* chalcostibite CuSbS2 (Pnma), +3.6% uniaxial strain along [100]: HSE06 (remark: without LO-TO splitting) highest zone-center phonon 344 cm⁻¹; vs measured: CuSbS2 (chalcostibite, Pnma): highest zone-centre phonon = 335 cm⁻¹ (film, Raman)
* trigonal SnGeSi4 (P3m1, no. 156): GGA-PBEsol calculated band gap 0.00 eV
* monoclinic AuPS2 (Pm, no. 6): BEEF-vdW (remark: without LO-TO splitting) highest zone-center phonon 573 cm⁻¹
* KBr2 (C2/m): mBEEF calculated band gap 2.73 eV
* antiperovskite Sr3NSb (Pm-3m): B3PW91 calculated band gap 1.34 eV; vs measured: band gap = 1.15 eV (powder, diffuse reflectance)
* CaNiAgSi2 (I-4m2): GGA-PBEsol density of states within about 0.2 eV of the Fermi level 0.525 states/eV per atom, shear modulus (Hill average) 48.59 GPa, Young's modulus (Hill average) 126.2 GPa, elastic constant C11 163.9 GPa, elastic constant C12 54.94 GPa, elastic constant C13 83.05 GPa
* Sr2GeO4 (I4/mmm): GGA-PBEsol volume 12.8 Å³ per atom
* monoclinic HfSn2SiO8 (C2/m, no. 12): r²SCAN transverse speed of sound in a polycrystal 4.037 km/s, elastic Debye temperature 602.3 K
* orthorhombic Li2H4O2BrI (Pmm2, no. 25), uniaxial [001] strain of -0.5%: r2SCAN+D3(BJ) (remark: without LO-TO splitting) highest zone-center phonon 3573 cm⁻¹
* Mg3CuZn2 (P4/mmm): PET-MAD-S 1.6 (machine-learned potential) (remark: doubtful: it relaxed to a cell whose proportions differ from the given one's by over 8%) elastic constant C44 61.91 GPa, Poisson's ratio (Hill average) 0.280
* rhombohedral NiIr3 (R-3m, no. 166): HSE06 calculated band gap 0.00 eV
* orthorhombic GaS (Fmm2, no. 42): HSE06+D3 lowest optical phonon at the zone centre (negative if imaginary) 72.57 cm⁻¹
* rhombohedral Al3PtLu2 (R-3m, no. 166): r²SCAN density of states within about 0.2 eV of the Fermi level 0.535 states/eV per atom, Drude plasma energy (mean over directions) 4.647 eV, Drude plasma energy (in the basal plane) 4.471 eV, Drude plasma energy (along c) 4.979 eV, resistivity times mean free path, ρλ (mean over directions) 12.83 10⁻¹⁶ Ω m², resistivity times mean free path, ρλ (in the basal plane) 14.07 10⁻¹⁶ Ω m²
* rhombohedral In3Te4 (R-3m, no. 166), +1% (0001) biaxial strain: HISS calculated band gap 0.00 eV
* hexagonal WZrGe (P-62m, no. 189): r²SCAN (remark: doubtful) phonon-limited resistivity at 300 K 212.9 μΩ cm
* hexagonal BP (P-6m2, no. 187): r2SCAN+rVV10 (remark: without LO-TO splitting) highest zone-center phonon 987 cm⁻¹; vs measured: BP (zinc blende, F-43m): highest zone-centre phonon = 794 cm⁻¹ (300 K, Raman scattering)
* YNiAuZn (R3m): GGA-PBEsol (remark: without LO-TO splitting) highest zone-center phonon 221 cm⁻¹
* Mg4RhPd2Au (R-3m), +2% uniaxial strain along [0001], other dimensions held: HSE06 density of states within about 0.2 eV of the Fermi level 0.369 states/eV per atom, energy relative to the unstrained cell 3.626 meV/atom, uniaxial stress, positive in tension 3.470 GPa
* ilmenite-type PbCaO3: r2SCAN+rVV10 electron effective mass 0.37 electron masses
* hexagonal NaBrF2 (P6_3/mmc, no. 194), P = 8 GPa: evGW0@PBEsol calculated band gap 4.77 eV
* TiAl3-type Pd3In (I4/mmm), at 2.5 GPa: GGA-PBEsol volume 15.4 Å³ per atom
* tetragonal NbAs (I4_1md, no. 109): PET-MAD-S 1.6 (machine-learned potential) lowest optical phonon at the zone centre (negative if imaginary) 147.5 cm⁻¹
* monoclinic Ba2SiGeO6 (P2_1, no. 4): GGA-PBEsol (remark: without LO-TO splitting) highest zone-center phonon 984 cm⁻¹
* C15 NbCr2 (Fd-3m), +1.2% uniaxial strain along [110]: GGA-PBEsol density of states within about 0.2 eV of the Fermi level 1.159 states/eV per atom, energy relative to the unstrained cell 1.134 meV/atom, uniaxial stress, positive in tension 2.286 GPa
* tetragonal InZnAgMn (P4mm, no. 99): r2SCAN+SOC (remark: doubtful) density of states within about 0.2 eV of the Fermi level 0.396 states/eV per atom
* In2Al5P7 (R3m): GGA-PBEsol (remark: without LO-TO splitting) highest zone-center phonon 470 cm⁻¹
* tetragonal AuNbBaAs2 (I-4m2, no. 119): r2SCAN-L (remark: doubtful: it includes the strain energy of another functional's geometry) formation energy -0.64 eV per atom
* tetragonal ScNa2Cl5 (P4/mmm, no. 123): WC volume 28.8 Å³ per atom
* Sc5GaN6 (Pmmm): vdW-DF3-opt1 formation energy -1.88 eV per atom
* tetragonal CuFr2Cl5 (P4/mmm, no. 123): r²SCAN density 4.125 g/cm³, mean distance to the nearest neighbour 2.666 Å, lattice constant a 7.324 Å, lattice constant c 5.154 Å, mean distance from the Cl site to its first shell of neighbours 2.383 Å
* CaSc2TiO6 (R3): GGA-PBEsol (remark: doubtful) electron effective mass 4.07 electron masses
* orthorhombic Ca2K2I5Br (Amm2, no. 38): HSE06 density 3.629 g/cm³, mean distance to the nearest neighbour 3.139 Å, lattice constant a 11.32 Å, lattice constant b 4.596 Å, lattice constant c 15.35 Å, mean distance from Br to its 2 nearest neighbours 2.909 Å